ordered Zr0.875Ti0.125Mo2O8 (C2/m) by HSE06 -> calculated E_g 4.28 eV
Cs1 F6 Sb1 (R-3) by r²SCAN -> E_form -2.80 eV/atom
beta-Ga2O3 (C2/m) by PBE0 -> calculated E_g 4.90 eV; vs experiment: band gap = 4.9 eV (bulk)
Nb2 O3 (C2/c), C interstitial by r²SCAN -> volume change on inserting one C atom 8.8 Å^3, total magnetic moment of the cell with one extra C atom relative to the pristine cell 0.00 μB
Ce1 Ge1 Ir1 (Pnma) by r²SCAN -> cell volume per atom 19.7 Å³ per atom; vs experiment: volume = 19.52 Å³/atom (diffraction)
Si1 Ta3 Te6 (Pnma) by r2SCAN+rVV10 -> K_0 41 GPa
HgSn3SbP (P21/m) by r2SCAN+rVV10 -> G-modulus 14 GPa, tensile modulus 37 GPa
Bi17 Cr1 O36 Y6 (P1) by HSE06 -> calculated E_g 3.29 eV
Ga1 Ge1 O3 (P-31m), Ti substitutional on Ge by the study of a defect (r2SCAN, against HSE06's band edges) -> defect formation enthalpy at mid-gap E_F under the growth conditions most favourable to the defect 1.51 eV
Al2 V5 (C2/m) by r²SCAN -> cell volume per atom 14.1 Å³ per atom
cubic pyrochlore Ca2Ta2O7 by r²SCAN -> K_0 164 GPa
Ir1 Si1 Ta1 (Pnma) by r²SCAN -> total magnetic moment per atom 0.00 μ_B/atom